At the DFT (LDA) level, As substituting for P in HgNa4P2 (R-3m, no. 166) (sublattice concentration 1/8) shows a substitution energy of -0.16 eV.
Experiment gives bulk CuInSe2 (chalcopyrite, I-42d) a band gap of 1.0 eV (298 K). At the DFT (LDA) level, chalcopyrite copper indium diselenide(110) (4.1 Å slab) shows a theoretical VBM–CBM gap of 1.27 eV.
At the DFT-PBE level, ordered Ga0.5Al0.5Sb0.75As0.25 (Pm, no. 6) shows a Hill shear modulus of 30.93 GPa, an isotropic Young's modulus in the Voigt–Reuss–Hill (VRH) scheme of 77.05 GPa, a max. Γ phonon freq. (computed cell) of 321.4 cm⁻¹, a ΔE_mix vs. R3m GaAlSb2 and R3m GaAlAs2 of 17.19 meV per atom, a VRH Poisson's ratio of 0.246 and a theoretical Vickers hardness (Hv, empirical model) of 4.670 GPa.
According to DFT-PBEsol, PdSb2 (C2/c) has a min. internuclear distance of 2.592 angstrom.
Measurements on NbNi3 (I4/mmm) find a volume of 12.14 Å³/atom (diffraction). According to DFT-PBEsol, gamma''-NbNi3 (I4/mmm) has an atomic volume of 11.9 Å3/atom.
At the PET-OMAD-S (machine-learned potential) level, TeSe5 (P1, no. 1) (remark: doubtful: it relaxed to a cell whose proportions differ from the given one's by over 8%) shows an enthalpy of formation of 0.00 eV atom⁻¹.
According to PET-MAD-S 1.6 (machine-learned potential), InB2N3 (Cmc21, no. 36) has a Hill shear modulus of 183.4 GPa, an isotropic Young's modulus in the Voigt–Reuss–Hill (VRH) scheme of 461.3 GPa, a max. Γ phonon freq. (computed cell) of 1037 cm⁻¹, a ΔE_mix vs. P63mc InN and P63mc BN of 248.7 meV per atom, a VRH Poisson's ratio of 0.257 and a longitudinal wave speed cL in a polycrystal of 9.632 km/s.
According to r2SCAN+rVV10, a neutral O vacancy in RuO2 (P42/mnm) (24-atom cell, Ru-rich) (remark: doubtful: it includes the strain energy of another functional's geometry) has an E_form of 2.27 eV.
At the PET-OMat-S+D3(BJ) (machine-learned potential) level, a neutral vacant Zn site in zinc sulphide (P42/mnm, no. 136) (32-site supercell, μ_S at the S-rich limit) shows an E_form of 2.53 eV.
In the lab, CdTe (cubic, F-43m) shows an electron affinity of 4.28 eV. At the HSE06@PBE level, cadmium telluride(110) (11.5 Å slab) shows an electron affinity χ of 3.61 eV.
At the DFT-PBEsol level, In substituting for Ti in ilmenite nickel(II) titanate (sublattice concentration 1/8) (remark: doubtful) shows a total spin magnetic moment of the cell of 15 μB.
At the PET-OMat-S (machine-learned potential) level, Na6MnCl8 (Fm-3m) shows an enthalpy of formation of -1.83 eV atom⁻¹.
According to DFT (LDA), a neutral vacant Li site (2-fold site) in alpha-lithium nitride (32-site supercell, μ_N at the N-rich limit) (remark: doubtful: it includes the strain energy of another functional's geometry) has an E_form of 2.35 eV.
According to DFT-PBEsol, bismuth(III) selenide(100) (Pnma, no. 62) (11.7 Å slab) has a VBM depth below vacuum of 5.29 eV.
Experimentally, CuZrSiAs (P4/nmm) has a = 3.674, c = 9.571 Å (CuZrSiAs type). At the DFT-PBEsol level, CuZrSiAs (P4/nmm, no. 129) shows a lattice parameter a of 3.641 angstrom and a cell parameter along the c axis of 9.501 angstrom.
According to optB88-vdW, a neutral Se-on-W antisite in NbW2MoSe8 (P-6m2) (36-atom cell) has a density of states within about 0.4 eV of the Fermi energy of 0.313 states/eV per atom.